SnSi2O6 (C2), +1.5% (001) biaxial strain
functional: rigid-ion Morse (force field)
E_strain: 1.176 meV per atom
avg. in-plane stress (+ = tension): 0.846 GPa

Zn4PbSe5 (R3m)
functional: DFT-PBEsol
cell volume per atom: 24.8 A^3/atom

ordered Cd0.5Zn0.5O (P3m1)
functional: DFT (r2SCAN)
cell volume per atom: 13.9 A^3/atom

Cs2FCl (P4/mbm)
functional: SevenNet-0 (machine-learned potential)
elastic tensor component C44: 1.15 GPa
νH: 0.353
polycrystalline longitudinal elastic wave velocity vl: 2.087 km/s
transverse wave speed cT in a polycrystalline solid: 0.995 km/s
Debye characteristic temperature from elastic data: 102.4 K

rock-salt ZnS
functional: MACE-MPA-0 (machine-learned potential)
ΔE (vs. P63mc phase): 308.8 meV per atom

VSrB3O7 (Cmme)
functional: PBE+U
total magnetic moment per atom: 0.17 μ_B/atom

W3Nb2TaC5 (Cm)
functional: DFT (r2SCAN)
cell volume per atom: 11.7 A^3/atom

L21 Zn2AgAu, at the lattice parameters of AuCuZn2
functional: DFT-PBE
N(E) within ~0.2 eV of EF: 0.228 states/eV per atom
mean carrier speed at the Fermi energy: 14.54 10⁵ m/s

SnZrSSe3 (P3m1), +2% (0001) biaxial strain, out-of-plane dimension fixed
functional: PBE+D3(BJ)
E_strain: 8.167 meV per atom
avg. in-plane stress (+ = tension): 2.608 GPa

Na3As (P6_3/mmc)
functional: DFT-PBEsol
cell volume per atom: 24.8 A^3/atom
experiment: volume 25.17 Å³/atom (diffraction)

A-type Y2O3 (P-3m1)
functional: rSCAN
electron effective mass m*: 0.80 m₀

PdTiSi2 (P2_1/m), shear strain of +2.4% between the [001] and [010] directions
functional: DFT-PBE
calculated band gap Eg: 0.00 eV

NaCl-type KI, under 3 GPa pressure
functional: DFT (r2SCAN)
remark: doubtful
electron effective mass m*: 0.32 m₀
experiment: KI (Fm-3m) at ambient pressure: electron mass 0.536 m_e (polaron mass, cyclotron resonance)

Ni2OS (P3m1)
functional: MACE-MPA-0 (machine-learned potential)
cell volume per atom: 15.6 A^3/atom

MoZrS4 (Cm)
functional: r²SCAN+D3(BJ)
calculated band gap Eg: 0.00 eV

VNiKO4 (R-3)
functional: PBE+U
length of lattice vector a: 5.102 Å
c lattice constant: 28.92 Å

ordered ZnSe0.5Te0.5 (R3m)
functional: DFT (r2SCAN)
min. optical phonon freq. at Γ (imag. as negative): 48.70 cm-1

CuAgS (Cmcm), -1.5% (001) biaxial strain
functional: PET-OMat-S (machine-learned potential)
min. optical phonon freq. at Γ (imag. as negative): 35.12 cm-1

Hg5MgS6 (Cm)
functional: B3LYP+D3(BJ)
calculated band gap Eg: 1.10 eV

ordered Ta0.5Nb0.5 (Cmmm)
functional: DFT-PBEsol
transverse wave speed cT in a polycrystalline solid: 2.023 km/s
Debye characteristic temperature from elastic data: 261.1 K
experiment: Ta0.5Nb0.5 (alloy, Im-3m): Debye temperature 261 K

Ti3SrBa2O9 (P-3m1)
functional: MACE-MPA-0+D3(BJ) (machine-learned potential)
elastic tensor component C44: 105.2 GPa
νH: 0.243
polycrystalline longitudinal elastic wave velocity vl: 7.594 km/s
transverse wave speed cT in a polycrystalline solid: 4.423 km/s
Debye characteristic temperature from elastic data: 627.9 K

NiPtFeMn (Pmmm), +2.4% (010) biaxial strain
functional: SevenNet-l3i5 (machine-learned potential)
E_strain: 8.533 meV per atom
avg. in-plane stress (+ = tension): 4.276 GPa

Rb2S (Fm-3m), at the lattice parameters of K2S
functional: DFT-PBE
average nearest-neighbor distance ⟨dNN⟩: 3.233 Å
mean distance between the rubidium site and the 4 closest atoms: 3.233 Å

Fe3ReN (Pm-3m)
functional: WC
calculated band gap Eg: 0.00 eV